Computed values

V3Mn4Ge in Pmmm
functional: r²SCAN
V 3d contribution to N(EF) in states per eV per V atom: 0.26
Mn 3d contribution to N(EF) in states per eV per Mn atom: 0.20
Ge 4s contribution to N(EF) in states per eV per Ge atom: 0.043
Ge 4p contribution to N(EF) in states per eV per Ge atom: 0.19

K2PbPaS4 in #10
functional: r²SCAN+rVV10
mean net atomic charge of K from Bader analysis: 0.81 e
mean net atomic charge of Pb from Bader analysis: 1.06 e
mean net atomic charge of Pa from Bader analysis: 2.23 e
mean net atomic charge of S from Bader analysis: -1.23 e

RhIr2Zn3Ga3 in #189
functional: r²SCAN
Vzz at the Zn nucleus: -4.97 ×10²¹ V/m²
asymmetry parameter of the electric field gradient at Zn: 0.29
absolute value of the nuclear quadrupole coupling constant of zinc: 14.7 MHz
highest zero-field quadrupole resonance frequency of the Zn nuclei: 4.33 MHz
Vzz at the Ga nucleus: 8.50 ×10²¹ V/m²
asymmetry parameter of the electric field gradient at Ga: 0.65

ZnGeAs2 in #160
functional: r²SCAN
real part of the dielectric constant at a wavelength of 633 nm: 9.8
imaginary part of the dielectric constant at a wavelength of 633 nm: 5.3

YCo9Si2 in #141
functional: r²SCAN
average atomic basin volume of yttrium from Bader analysis: 14.0 Å^3
average atomic basin volume of cobalt from Bader analysis: 12.2 Å^3
average atomic basin volume of silicon from Bader analysis: 11.6 Å^3

Ru3Al2Ge in #65
functional: r²SCAN
stiffness coefficient c11: 391 GPa
stiffness coefficient c12: 145 GPa
stiffness coefficient c13: 153 GPa
stiffness coefficient c22: 394 GPa
stiffness coefficient c23: 156 GPa
stiffness coefficient c33: 388 GPa

MgIr2Sn in #123
functional: r²SCAN
ε2 at 0.5 eV excluding the intraband (Drude) term: 88
ε2 at 0.75 eV excluding the intraband (Drude) term: 38
ε2 at 1 eV excluding the intraband (Drude) term: 19
ε2 at 1.25 eV excluding the intraband (Drude) term: 14
ε2 at 1.5 eV excluding the intraband (Drude) term: 12
ε2 at 2 eV excluding the intraband (Drude) term: 13

HfAu4Al2 in #166
functional: r²SCAN
absolute value of the nuclear quadrupole coupling constant of aluminum: 3.68 MHz
highest zero-field quadrupole resonance frequency of the Al nuclei: 1.10 MHz

Mg3NpN4 in I4/mmm
functional: HSE
computed band-gap energy: 2.39 eV

Ag2Ti2P2S11 in #62
functional: r²SCAN+rVV10
mh* (DOS): 2.8 m₀
effective valence band density of states (300 K): 1.2e+20 cm^-3
ΔE(VB1–VB2): 0.00 eV

Sc2MgS in #166
functional: r²SCAN
ε2 at 3 eV excluding the intraband (Drude) term: 6.9
ε2 at 5 eV excluding the intraband (Drude) term: 5.1

LaAg2Bi2 in Cmcm
functional: r²SCAN+rVV10
ΔEf: -0.53 eV/atom

NaRa3RuO6 in #167
functional: r²SCAN
spacing between the uppermost valence band and the next one of like spin: 0.00 eV

KV6O11 in #4
functional: r²SCAN+U
effective valence band density of states (300 K): 1.8e+20 cm^-3
spacing between the uppermost valence band and the next one of like spin: 0.00 eV
separation of the valence-band edges of the two spin channels: 2.19 eV

K2LiUTe4 in P2/m
functional: r²SCAN+rVV10
hole effective mass mh* at 8° from [100]: 1.4 m₀
hole eff. mass (8° from ab-plane normal): 4.3 m₀
b-axis hole mass mh,b: 4.6 m₀

IrSb2 in #58, 121Sb Mössbauer resonance
functional: r²SCAN
chemical isomer shift of antimony with respect to InSb: 0.19 mm/s
quadrupolar coupling constant at the Sb nucleus: 7.35 mm/s
Vzz at the Sb nucleus: -16.8 ×10²¹ V/m²
asymmetry parameter of the electric field gradient at Sb: 0.34

PaUS4 in #141
functional: r²SCAN
resistivity × MFP, worst axis: 234 ×10⁻¹⁶ Ω m²
degree of transport spin polarisation: 100 %

LaFeAl in #12
functional: r²SCAN
stiffness coefficient c44: 41.7 GPa
stiffness coefficient c55: 23.5 GPa
stiffness coefficient c66: 53.5 GPa
stiffness coefficient c15: 16.2 GPa
stiffness coefficient c25: 4.7 GPa
stiffness coefficient c35: -15.6 GPa

CaV2O(PO4)2 in #62
functional: r²SCAN+U shifted to the HSE06 gap
refractive index for 589 nm light polarised parallel to the a-axis: 1.85
refractive index along the b axis at 589 nm: 1.82
refractive index for 589 nm light polarised parallel to the c-axis: 1.81

K2C6O4Br2·2H2O in #14
functional: r²SCAN+rVV10
average volume per atom: 12.9 Å³ per atom
lab value: volume 13.57 Å³/atom (293 K, diffraction)

Mg3CuAl3Si2 in #189
functional: r²SCAN
electron occupation of the 3d subshell per copper atom: 9.7
centre of gravity of the occupied Cu 3d states with respect to the Fermi energy: -4.18 eV
electron occupation of the 3p subshell per aluminum atom: 2.6
centre of gravity of the occupied Al 3p states with respect to the Fermi energy: -4.19 eV
electron occupation of the 3p subshell per silicon atom: 3.7
centre of gravity of the occupied Si 3p states with respect to the Fermi energy: -3.30 eV

Ti5Al2Sb in #140
functional: r²SCAN
electron occupation of the 5p subshell per antimony atom: 3.7
centre of gravity of the occupied Sb 5p states with respect to the Fermi energy: -3.81 eV

VPd4Al in #123
functional: r²SCAN
computed band-gap energy: 0.00 eV

Zr4Co2Zn5 in #10
functional: r²SCAN
shear modulus μ: 37.8 GPa
modulus of elasticity in tension: 101 GPa
negative ratio of transverse to axial strain: 0.34
theoretical density: 7.17 g cm⁻³
hydrostatic bulk modulus: 104 GPa
universal elastic anisotropy (AU): 0.48

Fe2RuGe in #47
functional: r²SCAN
ΔEf: -0.07 eV/atom

Cs2AsH in #63
functional: r²SCAN+rVV10 shifted to the HSE06 gap
refractive index for 589 nm light polarised parallel to the a-axis: 2.49
refractive index along the b axis at 589 nm: 2.11
refractive index for 589 nm light polarised parallel to the c-axis: 2.50

MgCrSi2O6 in #15
functional: r²SCAN+U
largest spin magnetic moment in an atom-centered sphere: 3.13 Bohr magnetons

Hf6AuIn in #200
functional: r²SCAN
ε2 at 0.5 eV excluding the intraband (Drude) term: 63
ε2 at 0.75 eV excluding the intraband (Drude) term: 67
ε2 at 1 eV excluding the intraband (Drude) term: 50
ε2 at 1.25 eV excluding the intraband (Drude) term: 38
ε2 at 1.5 eV excluding the intraband (Drude) term: 39
ε2 at 2 eV excluding the intraband (Drude) term: 27

Zr5AlPb3 in P63/mcm
functional: r²SCAN
closest Zr–Al contact distance: 2.78 Å
nearest-neighbour Zr–Zr distance: 2.97 Å
closest Zr–Pb contact distance: 3.02 Å

Cu6TaNbTe8 in P-4m2
functional: r²SCAN+rVV10
electron DOS mass mde: 1.2 m₀
conduction band effective density of states Nc at 300 K: 3.2e+19 cm^-3
energy separation to the next conduction band: 0.07 eV
effective mass (holes): 0.56 m₀
mh* (DOS): 1.2 m₀
effective valence band density of states (300 K): 3.2e+19 cm^-3

Nd5Cu5O13 in #10
functional: r²SCAN
stiffness coefficient c46: 0.0 GPa

kaolinite Al2Si2O5(OH)4
functional: r²SCAN+rVV10
effective electron mass at 6° to the [1−1−1] direction: 0.48 m₀
conduction-band effective mass normal to that direction: 0.50 m₀